Compound	Symmetry	Case	Method	Remark	Result	measured
hexagonal Sr₂Ag₂PAs	P-6m2, #187	at 4 GPa	r²SCAN	-	lowest zone-centre optic mode frequency (negative when imaginary) 63.24 1/cm	-
orthorhombic CoCu	Amm2, #38	-	EAM (force field)	-	average volume per atom 11.5 Å3/atom	-
monoclinic Cu₂Sc₂SeSTe₂	C2, #5	cell parameters taken from Cu₂Ga₂SeSTe₂	DFT-LDA	-	theoretical E_g (direct) 0.992 eV	-
hexagonal ZnTe	P6₃mc, #186	-	r²SCAN	-	theoretical E_gap 1.83 eV	ZnTe (P63mc): band gap = 2.3 eV (nanostructure, micro-photoluminescence of single nanowires at room temperature)
triclinic RbSeO₄	P-1, #2	cell parameters taken from KSeO₄	HISS	-	theoretical E_g (direct) 7.254 eV	-
rhombohedral Sn₂Pb₃Se₂Te₃	R3m, #160	[1-100] axis strained uniaxially by -1.6%	HSE	-	average volume per atom 31.3 Å3/atom	-
cubic BaPt₄In	F-43m, #216	-	PET-OMat-S (machine-learned potential)	-	Voigt–Reuss–Hill shear modulus 32.27 GPa; VRH-averaged elastic modulus E 88.80 GPa; elastic stiffness c11 164.9 GPa; elastic stiffness c12 96.15 GPa; elastic stiffness c44 30.95 GPa; Hill-averaged Poisson ratio 0.376	-
orthorhombic In₆As₅Sb	Pmm2, #25	-	LAK	-	theoretical E_g (direct) 0.162 eV	-
orthorhombic BiCuO₄	Cmmm, #65	-	r²SCAN	-	density of electronic states g(E) within roughly 0.2 eV on either side of the Fermi level 0.380 states/eV per atom	-
orthorhombic Ti₃TaIr₂	Cmmm, #65	-	PET-OMAD-S (machine-learned potential)	-	Voigt–Reuss–Hill shear modulus 67.35 GPa; VRH-averaged elastic modulus E 181.3 GPa; Hill-averaged Poisson ratio 0.346; longitudinal wave velocity of the polycrystalline aggregate 4.689 km s⁻¹; aggregate shear-wave velocity V_S 2.277 km s⁻¹; Debye temperature Θ_D from the average sound velocity 308.2 K	-
rutile-type ZrO₂	-	-	MACE-MPA-0 (machine-learned potential)	-	average volume per atom 13.3 Å3/atom	ZrO2 (P21/c): volume = 11.70 Å³/atom (diffraction)
monoclinic ScInGa₂N₄	P2/m, #10	[001] axis strained uniaxially by +3%	GGA-PBEsol	-	total energy per atom referenced to zero strain 7.702 meV per atom; uniaxial stress (+ tensile, − compressive) 7.860 GPa	-
rhombohedral TiSHBr	R3m, #160	-	rVV10	-	average volume per atom 16.1 Å3/atom	-
Ta2SiP3	P-4m2	-	r²SCAN	-	phonon-limited in-plane resistivity ρ_ab at 300 K 24.14 micro-ohm cm; phonon contribution to the c-axis resistivity at 300 K 83.79 micro-ohm cm; electron-phonon mass enhancement parameter λ 0.339; electron mean free path at 300 K 7.920 nm	-
rhombohedral LaPd₂Sb	R-3m, #166	-	BEEF-vdW	-	E_f -0.86 eV atom⁻¹	-
wurtzite ZnSe	-	-	HSE	-	theoretical E_g (direct) 2.475 eV	band gap = 2.8 eV (wurtzite)
tetragonal KH₄WNS₄	I-4, #82	-	r2SCAN+rVV10	-	E_f -0.68 eV atom⁻¹	-
2H β-GaSe	-	under biaxial strain of +2% in the (10-10) plane	PBEsol+D3(BJ)	-	total energy per atom referenced to zero strain 4.069 meV per atom; mean in-plane stress σ_∥ (positive = tensile) 1.471 GPa	-
Zr3Nb3Ir2	R32	-	GGA-PBEsol	-	elastic stiffness c44 84.26 GPa; Hill-averaged Poisson ratio 0.351; longitudinal wave velocity of the polycrystalline aggregate 5.033 km s⁻¹; aggregate shear-wave velocity V_S 2.414 km s⁻¹; Debye temperature Θ_D from the average sound velocity 309.3 K	-
In7Sn2	P-31m	-	r²SCAN	without LO-TO splitting	top zone-centre optical mode 102 1/cm	-
V5Mo2	I4/mmm	on the lattice of Ta5Mo2	r²SCAN	-	lowest zone-centre optic mode frequency (negative when imaginary) -53.91 1/cm	-
tetragonal BaSr₃Ni₄Si₄	I4mm, #107	at 4 GPa	HSE	-	theoretical E_gap 0.00 eV	-
Si2Ge3C	Imm2	+0.75% shear strain between [010] and [100]	TPSS	-	density of electronic states g(E) within roughly 0.2 eV on either side of the Fermi level 0.039 states/eV per atom	-
triclinic In₂AlGaB₂P₆	P1, #1	-	r²SCAN	-	directional harmonic mean hole mass ⟨1/m_h*⟩⁻¹ 0.266 m_e; highest zone-center phonon frequency of the computed cell 689.6 1/cm; mixing energy relative to InGaBP₃ and InAlBP₃ in the Cm structure 0.099 meV per atom	-